DFT results

| Formula | Space group | Case | Method | Remark | Bulk elastic modulus [GPa] | measured |
|---|---|---|---|---|---|---|
| MnAg | Pm-3m | - | r²SCAN | not the ground state | 96 | - |
| AlTaCSi | No. 160 | - | MACE-MPA-0 (machine-learned potential) | - | 136 | - |
| spinel Ge<sub>2</sub>SiN<sub>4</sub> | - | - | GGA-PBEsol | - | 261 | - |
| ordered Ge<sub>0.5</sub>Si<sub>0.5</sub>C | No. 156 | - | MACE-MPA-0 (machine-learned potential) | - | 183 | - |
| ordered Ga<sub>0.25</sub>Al<sub>0.75</sub>As<sub>0.75</sub>Sb<sub>0.25</sub> | No. 160 | - | GGA-PBEsol | - | 65 | - |
| fcc Ru | - | - | GGA-PBEsol | - | 348 | Ru (P63/mmc): bulk modulus 321 GPa |
| α-cristobalite SiO2 | P41212 | - | rigid-ion Morse (force field) | - | 17 | bulk modulus 16.4 GPa (Hill average of Brillouin-scattering elastic constants) |
| NaCl-type SnS | - | - | DFT-LDA | - | 64 | SnS (gamma): bulk modulus 86 GPa |
| NaBS2 | P21/c | - | GGA-PBEsol | - | 19 | - |
| Zn3AlGaO6 | R3m | - | SevenNet-l3i5+D3(BJ) (machine-learned potential) | - | 165 | - |
| Hf<sub>2</sub>Zr<sub>2</sub>NbN<sub>5</sub> | No. 139 | - | PET-OMat-S (machine-learned potential) | - | 258 | - |
| KBa<sub>4</sub>Bi<sub>3</sub>O | No. 140 | on the lattice of KBa4Sb3O | GGA-PBE | - | 29 | - |
| TiVSi<sub>2</sub> | No. 166 | - | PET-MAD-S 1.6 (machine-learned potential) | - | 127 | - |
| ordered Cd<sub>0.5</sub>Hg<sub>0.5</sub>S<sub>0.5</sub>Se<sub>0.5</sub> | No. 156 | - | Stillinger-Weber (force field) | - | 59 | - |
| MgZn4Te5 | R3m | - | MACE-MPA-0+D3(BJ) (machine-learned potential) | - | 50 | - |
| CuPt-ordered In<sub>0.5</sub>Ga<sub>0.5</sub>As | - | - | DFT-LDA | - | 66 | - |